[r²SCANh] MoCl3 (R-3c): calculated lowest direct band-gap energy E_dir = 2.609 eV, highest spin magnetic moment among all atomic sites = 2.208 μ_B
[DD-PBE0] IrSF (P3m1): calculated lowest direct band-gap energy E_dir = 2.974 eV
[MGGAC] ferroelectric LiNbO3 (R3c), biaxial ε∥ = -1%, (0001) plane: calculated lowest direct band-gap energy E_dir = 4.243 eV; vs observed: unstrained LiNbO3 (R3c): smallest direct gap = 4.3 eV (single crystal, 298 K, direct transition)
[PBE0-1/3] Al7P2As3Sb2 (R3m), biaxial ε∥ = +3%, (10-10) plane: calculated lowest direct band-gap energy E_dir = 1.993 eV
[r²SCAN+D3(BJ)] trigonal Se (P3121), +0.75% uniaxial strain along [1-100] (remark: doubtful: it relaxed to a cell whose proportions differ from the given one's by over 8%): calculated lowest direct band-gap energy E_dir = 1.307 eV; vs observed: unstrained Se (P3221): smallest direct gap = 1.95 eV (at an unstated temperature)
[r2SCAN] orthorhombic LaScO3 (Pnma), biaxial ε∥ = +0.8%, (001) plane: calculated lowest direct band-gap energy E_dir = 4.518 eV; vs observed: unstrained LaScO3 (Pnma): band gap = 6.0 eV (onset of optical conductivity)
[HISS] Ra2SrCaBr8 (C2/m), +2% uniaxial deformation along [010]: calculated lowest direct band-gap energy E_dir = 5.844 eV, E_strain = 0.685 meV atom⁻¹, σ_uniaxial (tensile > 0) = 0.311 GPa
[PBEsol] K3AlP2 (Ibam), biaxial ε∥ = +2.4%, (001) plane: calculated lowest direct band-gap energy E_dir = 0.752 eV
[M06-2X] Ba2SeS2 (C2/m): calculated lowest direct band-gap energy E_dir = 4.760 eV
[HSE06] AuPbAs (R3m): calculated lowest direct band-gap energy E_dir = 0.831 eV, hole effective mass (harmonic mean over directions) = 0.201 m_e
[HSEsol] ScSbO4 (Cmmm): calculated lowest direct band-gap energy E_dir = 3.268 eV
[LDA] Mg2STe (P3m1): calculated lowest direct band-gap energy E_dir = 1.484 eV
[SCAN0] SnGe3O6 (R3), 1 GPa: calculated lowest direct band-gap energy E_dir = 5.295 eV
[HSE06] rhombohedral LaGaO3 (R-3c), -2% uniaxial deformation along [0001]: calculated lowest direct band-gap energy E_dir = 5.572 eV; vs observed: unstrained LaGaO3 (Pnma): band gap = 4.4 eV
[HSE06] GeSi7 (Pmm2), +1% uniaxial deformation along [001]: calculated lowest direct band-gap energy E_dir = 1.330 eV
[r²SCAN0+SOC] Sr2AgCuS4 (C2/m): calculated lowest direct band-gap energy E_dir = 2.061 eV
[HSE06] In2Te5 (I4/m): calculated lowest direct band-gap energy E_dir = 1.728 eV
[LDA] B2NP (P-4m2): calculated lowest direct band-gap energy E_dir = 0.500 eV
[LDA] MgCd3S3Se (P3m1): calculated lowest direct band-gap energy E_dir = 0.948 eV
[DD-RSH-CAM] ZrSSe (Pnma): calculated lowest direct band-gap energy E_dir = 1.572 eV
[LC-ωPBE] AlBP2 (Pmn21), +1.5% uniaxial strain along [100]: calculated lowest direct band-gap energy E_dir = 5.994 eV
[B3LYP] K2SrSiO4 (I-42m): calculated lowest direct band-gap energy E_dir = 5.375 eV
[LDA] α-WCl6, 2 GPa: calculated lowest direct band-gap energy E_dir = 1.195 eV
[PBEsol] CuAlS2 (C2): calculated lowest direct band-gap energy E_dir = 2.071 eV; vs observed: CuAlS2 (I-42d): band gap = 3.4 eV
[SCAN0] LaAlTe2 (Pm), -1.2% uniaxial deformation along [001]: calculated lowest direct band-gap energy E_dir = 1.617 eV
[r2SCAN] MgAs2O6 (P-31m): calculated lowest direct band-gap energy E_dir = 4.083 eV
[r2SCAN] BaCaIn2Al2Te8 (P422): calculated lowest direct band-gap energy E_dir = 1.363 eV
[HSE06] Sn5SSe2Te2 (R3m): calculated lowest direct band-gap energy E_dir = 0.368 eV
[HSE06] Li2TlInI4 (P2/m): calculated lowest direct band-gap energy E_dir = 3.115 eV
[mBJ] ScGaAlN3 (P3m1), [1-100] axis strained by +1%, remaining dimensions unchanged: calculated lowest direct band-gap energy E_dir = 2.834 eV
[HSE06] SnB2TiS6 (R-3): calculated lowest direct band-gap energy E_dir = 1.206 eV
[GW (G0W0 from HSE06)] h-BN (P6_3/mmc), +1.2% uniaxial deformation along [1-100]: calculated lowest direct band-gap energy E_dir = 6.831 eV; vs observed: BN (hexagonal (h-BN), P63/mmc): smallest direct gap = 6.45 eV (film, doped, 300 K, photocurrent excitation spectroscopy)